Simulation summary

Ni incorporated on the Zn sublattice (next to 6 La and 3 Mg) in MgLaZn in P31m (1 out of 9) was studied in HSE06, where its near-Fermi-level density of states (DOS, window half-width ≈ 0.4 eV) equals 0.710 states/eV per atom.

YCuHf₂N₄ in Cmcm was studied in PBEsol, where its θ_D from elastic constants equals 531.2 K.

K incorporated on the Ta sublattice in WC-type TaN (1 out of 18) was studied in HSE06, where its substitutional energy equals 8.49 eV.

Within r2SCAN, RbAmO₂F₂ in R3̄m is found to have a magnetization M of 0.67 μB per atom.

Within HSE06, CoPt₂Cu (112̄0) in R3m (4.0-Å-thick slab) (remark: doubtful: it includes the strain energy of another functional's geometry) is found to have a surface energy γ of 1.79 J/m².

Within TM, BaCaZn₄O₆ in C2/m (remark: doubtful: it includes the strain energy of another functional's geometry) is found to have a ΔE_mix vs. Immm BaZn₂O₃ and Immm CaZn₂O₃ of 31.54 meV/atom.

Within v2-sregTM, a neutral As-on-Sb antisite (4-fold site) in Sr₂Cu₄AsSb₃ in P4̄m2 (calculated in a cell of 30 atoms) is found to have a near-Fermi-level density of states (DOS, window half-width ≈ 0.4 eV) of 0.320 states/eV per atom.

Within PBEsol, NiAuSn₄ (0 0 1) in P2₁/c (6.6-Å-thick slab) is found to have a surface energy γ of 0.42 J/m².

Within PBEsol, SrCuZn₂Ga in Imm2 (remark: without LO-TO splitting) is found to have a highest Γ-point phonon frequency of 194 cm^-1.

La₆IrTe₂ in P6̄2m was studied in vdW-DF2, where its near-Fermi-level density of states (DOS, window half-width ≈ 0.4 eV) equals 1.247 states/eV per atom.

IrCo₄ in I4/m was studied in PBEsol (remark: without LO-TO splitting), where its highest Γ-point phonon frequency equals 252 cm^-1.

Lu incorporated on the Ir sublattice in Nb₃Ir in Pm3̄n (doped with 25% lutetium) was studied in r2SCAN+D3(BJ)-ATM+SOC, where its near-Fermi-level density of states (DOS, window half-width ≈ 0.4 eV) equals 0.813 states/eV per atom.

A neutral Cu vacancy in CuFeBr₂I₂ in C2 (calculated in a cell of 30 atoms) was studied in PBEsol (remark: not the ground state), where its total spin magnetic moment of the cell equals 24 μB and its largest on-site spin moment equals 3.478 μB.

Ge incorporated on the Al sublattice (next to 6 Ni and 2 Ru) in RuNi₂Al₃ in P3̄m1 (1 out of 18) was studied in r2SCAN+rVV10, where its substitutional energy equals 1.19 eV.

A neutral N vacancy (next to 4 Ga) in In₂Ga₄N₅As in P3 (36-atom supercell, referenced to the pure elements) was studied in r2SCAN+rVV10, where its energy of formation equals 3.73 eV.

Within HSE06, a neutral vanadium vacancy in K₂VBr₆ in Fm3̄m (calculated in a cell of 36 atoms) is found to have a near-Fermi-level density of states (DOS, window half-width ≈ 0.4 eV) of 0.167 states/eV per atom, a spin polarization ratio near the Fermi energy of -92.49 %, a total spin magnetic moment of the cell of 1 μB and a largest on-site spin moment of 1.068 μB.

Within MS-PBEl, a neutral W vacancy in NbW2MoB4 in Amm2 (24-atom cell) (remark: doubtful: the average over energy may be far from the value at the Fermi level itself, and can even change the other way) is found to have a near-Fermi-level density of states (DOS, window half-width ≈ 0.4 eV) of 0.342 states/eV per atom.

Within v2-sregTM, a sheet of VSe₂ in Cmce (2L) is found to have a conduction band minimum below the vacuum level of 5.43 eV.

Within PBEsol, LaAuO (1 0 1) in P4/nmm (10.6-Å-thick slab) is found to have a calculated bandgap of 0.61 eV.

HfNi₂Si₂ (1 0 0) in I4/mmm (5.6-Å-thick slab) was studied in r2SCAN, where its surface energy γ equals 2.42 J/m².

A neutral N interstitial defect in Pd₄In₃Al in R3 (32-atom supercell, referenced to the pure elements) was studied in r2SCAN+rVV10 (remark: doubtful), where its energy of formation equals 2.13 eV.

Within PBEsol, TiNiGe₂ (1 0 0) in P4/nmm (7.4-Å-thick slab) is found to have a ⟨d_NN⟩ of 2.459 Å, a film thickness measured between the outermost atomic centers of 5.830 Å and a shortest nearest-neighbor distance of 2.282 Å.

Within LDA, the (10-10) surface of La3FeAl3Si2 in P-62m (18.3 Å film) is found to have a near-Fermi-level density of states (DOS, window half-width ≈ 0.2 eV) of 0.504 states/eV per atom.

A neutral P-on-In antisite (site 2 of 4) in In2Ga2PAs3 in Pm (32-atom cell) was studied in PBEsol, where its calculated energy separation between the highest filled and lowest empty states equals 0.000 eV.

Within PBEsol, Mg₂ZrRh in P4mm (remark: without LO-TO splitting) is found to have a highest Γ-point phonon frequency of 270 cm^-1.

The (110) surface of Ga2PSb in I-42d (12.3 Å film) was studied in PBEsol+D3(BJ), where its ionization potential (IP) equals 4.83 eV.

A neutral Ru vacancy in Ru₂IrSi₃ in P4/mmm (24-atom supercell, referenced to the pure elements) was studied in r2SCAN, where its energy of formation equals 1.50 eV.

Within r2SCAN, AlB2-type TaB2 in P6/mmm is found to have a bulk modulus K of 316 GPa. As measured, it has a bulk modulus of 336.3 GPa (AlB2-type hexagonal, powder, equation of state from high-pressure X-ray diffraction).

SrAuBi (112̄0) in P6̄m2 (7.2-Å-thick slab) was studied in PBEsol (remark: doubtful), where its WF equals 3.41 eV.

Pb substituting for Bi in a sheet of Bi2Sb2S3Te3 (1 in 4) was studied in r2SCAN (remark: doubtful), where its substitutional energy equals -0.14 eV.

Bi substituting for Cu in LaCuO3 in R-3c (1 in 8) was studied in HSEsol (remark: doubtful: the cells may differ in a second way, such as a distortion that only some of them made, so their differences needn't come from the stated change), where its near-Fermi-level density of states (DOS, window half-width ≈ 0.4 eV) equals 0.068 states/eV per atom.

The (001) surface of KInGe2O6 in C2/c (10.9 Å film) was studied in HISS, where its calculated bandgap equals 4.03 eV.